{"compound": "ZrAsBr", "space_group": "P3m1", "method": "PET-OMAD-S+D3(BJ) (machine-learned potential)", "bulk modulus K [GPa]": 37}
{"compound": "K2Na4MnCl8", "space_group": "I4/mmm", "method": "DFT (PBEsol)", "longitudinal sound speed in the polycrystalline material [km/s]": 3.983, "polycrystalline shear wave velocity [km/s]": 2.200, "Debye temperature (elastic) [K]": 245.5}
{"compound": "Cd2Sb2O7", "space_group": "Fd-3m", "system": "neutral O vacancy (V_O) (4-fold site), supercell of 44 atoms", "method": "DFT (PBEsol)", "average outward relaxation of the first-neighbor shell around the defect [Å]": 0.082, "maximum change in position of a host atom [Å]": 0.085}
{"compound": "TiVSi4", "space_group": "Amm2", "system": "(010) facet, 3.5 Å thick layer", "method": "DFT (PBEsol)", "average DOS within approximately ±0.2 eV of the Fermi level [states/eV per atom]": 1.256}
{"compound": "hexagonal graphite (C)", "system": "sheet, 1L", "method": "rev-vdW-DF2", "cleaving energy [J/m^2]": 0.37}
{"compound": "Li3Ga2", "space_group": "R-3m", "system": "(0001) facet, 9.2 Å thick layer", "method": "revPBE", "average DOS within approximately ±0.2 eV of the Fermi level [states/eV per atom]": 0.518}
{"compound": "SrGa2Al2", "space_group": "C2/m", "method": "DFT (PBE)", "average DOS within approximately ±0.2 eV of the Fermi level [states/eV per atom]": 0.239}
{"compound": "TaGeSi", "space_group": "I4mm", "method": "AM05", "volume [Å3/atom]": 15.1}
{"compound": "TiNbO4", "space_group": "Pmma", "system": "substitutional Ru impurity at the Ti site (Ru_Ti), substituted fraction x = 1/4", "method": "DFT (r2SCAN)", "substitution energy E_sub [eV]": 5.43}
{"compound": "rock-salt CaSe", "space_group": "Fm-3m", "system": "(001) surface, 17.9 Å film", "method": "HSE06@PBE", "conduction band minimum below the vacuum level [eV]": 2.09, "observed": "CaSe (Fm-3m): electron affinity 2.32 eV (temperature dependence of conductivity and thermionic emission)"}
{"compound": "Cd3CoS4", "space_group": "Amm2", "method": "DFT (PBE)", "maximum spin magnetic moment on a single atom [Bohr magnetons]": 2.340}
{"compound": "In2Al3As5", "space_group": "Cm", "method": "DFT (PBEsol)", "a-axis length [Å]": 7.154, "length of lattice vector b [Å]": 4.131, "cell parameter along the c axis [Å]": 17.04}
{"compound": "CuAlTe2", "space_group": "I-42d", "system": "(110) facet, 10.8 Å thick layer", "method": "PBEsol+D3", "IP [eV]": 5.03}
{"compound": "AlInPAs", "space_group": "Pm", "method": "SCAN", "remark": "doubtful: it includes the strain energy of another functional's geometry", "E_mix (ref. In2PAs and Al2PAs, both Pmn21) [meV/atom]": 12.37}
{"compound": "HfTiV2O8", "space_group": "P1", "method": "DFT (PBE)", "remark": "doubtful: it includes the strain energy of another functional's geometry", "heat of formation [eV/atom]": -2.83}
{"compound": "ZrTiSi2", "space_group": "Pmn2_1", "system": "substitutional Bi impurity at the Si site (Bi_Si) (next to 2 Si, 4 Ti and 3 Zr), substituted fraction x = 1/16", "method": "DFT (PBE)", "a-axis length [Å]": 3.775, "length of lattice vector b [Å]": 6.822, "cell parameter along the c axis [Å]": 5.221, "doped-site bond distance d_avg, averaged over the 9 nearest neighbours [Å]": 2.829, "ΔV_atom/V_atom [%]": 2.796}